Computed values

potassium tetratitanate [C2/m] | DFT-HSE06 | calculated direct band gap: 4.88 eV; vs measured: band gap 3.54 eV (optical absorption edge)
MgTi<sub>3</sub> [P6<sub>3</sub>/mmc] | DFT-r2SCAN | ΔH<sub>f</sub>: 0.15 eV atom⁻¹
Au<sub>4</sub>PdSr (11-22) [P-6m2] | DFT-r2SCAN | surface energy γ: 1.05 J m-2
BaLu<sub>2</sub>O<sub>4</sub> [Pnma] | Boltzmann equation in r2SCAN | proportion of κ<sub>L</sub> due to wave-like phonon tunnelling at 300 K (Boltzmann equation, r2SCAN): 5.61 % | max-to-min anisotropy ratio of the phonon thermal conductivity at 300 K from r²SCAN BTE calculations: 2.34 | 300 K lattice thermal conductivity (LTC) in the lowest-κ direction from r2SCAN Boltzmann transport calculations: 4.68 W/m-K | mean relative phonon linewidth at 300 K (BTE, r2SCAN): 2.09 % | average lattice thermal conductivity at 300 K from the Boltzmann transport equation with r2SCAN: 6.98 W/m-K | isotropically averaged lattice contribution to the thermal conductivity for a crystallite size of 20 nm at 300 K (DFT, r2SCAN): 2.93 W/m-K
Gd3As2Te [P-3m1] | DFT-r2SCAN | mass density: 7.67 g/cc | decomposition energy (negative if stable): -9 meV atom⁻¹ | cohesion energy: 5.09 eV atom⁻¹ | total DOS at the Fermi energy: 0.30 per eV per atom
Ga<sub>2</sub>GeTe [I-42d] | HSE06 with spin-orbit coupling | difference between the direct and fundamental band gaps (HSE06+SOC): 0.00 eV | spin–orbit lowering of the HSE06 gap E<sub>g</sub>: 0.19 eV
gamma-magnesium dihydride (111) [Pbcn] | r2SCAN+rVV10 | surface energy γ: 0.71 J m-2
Fe<sub>3</sub>GeTa<sub>2</sub> (01-12) [R-3m] | DFT-r2SCAN | surface energy γ: 2.75 J m-2
hibonite (calcium hexaluminate), (10-13)-oriented surface | r2SCAN+rVV10 (remark: may be polar) | surface energy γ: 2.58 J m-2
InO<sub>6</sub>Y<sub>3</sub> (21-34) [R-3] | DFT-r2SCAN | ionization potential: 4.77 eV
Si<sub>7</sub>Sr<sub>5</sub> [P-62m] | r2SCAN+rVV10 | modulus of rigidity (G): 32 GPa | elastic modulus (E): 80 GPa
In<sub>2</sub>O<sub>9</sub>Sc<sub>4</sub> [P-3c1] | DFT-HSE06 | calculated electronic band gap: 5.43 eV